Computed values

## hexagonal RbAu [P-6m2]
PBEsol results
V/N: 40 Å^3/atom
measured: RbAu (Pm-3m): volume 34.41 Å³/atom (293 K, diffraction)

## tetragonal Sr<sub>2</sub>GeO<sub>4</sub> [I4/mmm], +0.5% (001) biaxial strain
PBEsol results
V/N: 13 Å^3/atom

## Zr2CO [R-3m], at 2 GPa
MS0 results
V/N: 13 Å^3/atom

## Cd2TeO [P-4m2]
r2SCAN results
V/N: 24 Å^3/atom

## triclinic Na<sub>2</sub>CdZn<sub>3</sub>AlGaTe<sub>8</sub> [P1]
MACE-MPA-0 (machine-learned potential) results
V/N: 33 Å^3/atom

## tetragonal RbMg<sub>4</sub>SbBi<sub>2</sub> [P4/mmm]
r²SCAN+D3(BJ)-ATM results
V/N: 31 Å^3/atom

## rhombohedral Mg<sub>2</sub>Cd<sub>3</sub>Te<sub>5</sub> [R-3m]
PBEsol results
V/N: 27 Å^3/atom

## trigonal CsYCdCl<sub>6</sub> [P312]
optB86b-vdW results
V/N: 34 Å^3/atom

## rhombohedral CsNaH<sub>2</sub> [R3m]
B3LYP results
V/N: 23 Å^3/atom

## monoclinic FrGaS<sub>2</sub> [C2/c]
HSE06 results
V/N: 33 Å^3/atom

## tetragonal Li<sub>2</sub>AgBiS<sub>4</sub> [I-42m]
r2SCAN results
V/N: 23 Å^3/atom

## tetragonal CaPbSe<sub>2</sub> [P4/mmm]
WC results
V/N: 27 Å^3/atom

## rhombohedral Mg<sub>2</sub>Hg<sub>2</sub>Zn<sub>3</sub>Te<sub>7</sub> [R3m]
r2SCAN results
V/N: 32 Å^3/atom

## rhombohedral Sc<sub>2</sub>S<sub>2</sub>Te [R3m]
rVV10 results
V/N: 24 Å^3/atom

## monoclinic InAlB<sub>2</sub>P<sub>4</sub> [Pm]
PET-OMat-S (machine-learned potential) results
V/N: 17 Å^3/atom

## rhombohedral SrThCl<sub>6</sub> [R-3]
SG4 results
V/N: 35 Å^3/atom

## cubic AlIn<sub>3</sub>N<sub>4</sub> [P-43m]
N12 results
V/N: 14 Å^3/atom

## cubic Be<sub>5</sub>Pd [F-43m]
r2SCAN results
V/N: 9 Å^3/atom

## rhombohedral Ga<sub>2</sub>AlBN<sub>4</sub> [R3m]
r2SCAN results
V/N: 10 Å^3/atom

## orthorhombic YMn2Si2 [#69]
PBEsol results
remark: doubtful: it relaxed to a cell whose proportions differ from the given one's by over 8%
V/N: 15 Å^3/atom

## orthorhombic Mn<sub>3</sub>FeNi<sub>2</sub>Ge<sub>2</sub> [Fmmm]
r2SCAN results
V/N: 12 Å^3/atom

## In3Se2S2 [C2/m], -3% biaxial strain in the (001) plane
HSE06 results
V/N: 23 Å^3/atom

## InGa3NSb3 [P3m1]
GAM results
V/N: 29 Å^3/atom

## rhombohedral BaSrLaRuO<sub>6</sub> [R3], [11-20] axis strained uniaxially by +3%
r2SCAN results
remark: not the ground state
V/N: 15 Å^3/atom

## orthorhombic BaSr<sub>3</sub>SiGe<sub>3</sub> [Pmm2]
r2SCAN results
V/N: 30 Å^3/atom

## HfTiZn4 [Pmmm]
SevenNet-l3i5 (machine-learned potential) results
V/N: 16 Å^3/atom

## trigonal HfTi<sub>2</sub>ZrN<sub>4</sub> [P3m1]
MACE-MPA-0 (machine-learned potential) results
V/N: 11 Å^3/atom

## Ti2CP [P63/mmc]
r2SCAN results
V/N: 13 Å^3/atom

## rhombohedral La<sub>2</sub>Si<sub>2</sub>Te [R-3m]
PET-OMat-S (machine-learned potential) results
V/N: 26 Å^3/atom

## NaMgBi [R-3m]
PET-MAD-S 1.6 (machine-learned potential) results
V/N: 30 Å^3/atom

## TiNbAlC [P-3m1]
PBEsol results
V/N: 14 Å^3/atom

## tetragonal VAl<sub>2</sub>W<sub>3</sub> [P4/mmm]
r²SCAN+SOC results
V/N: 15 Å^3/atom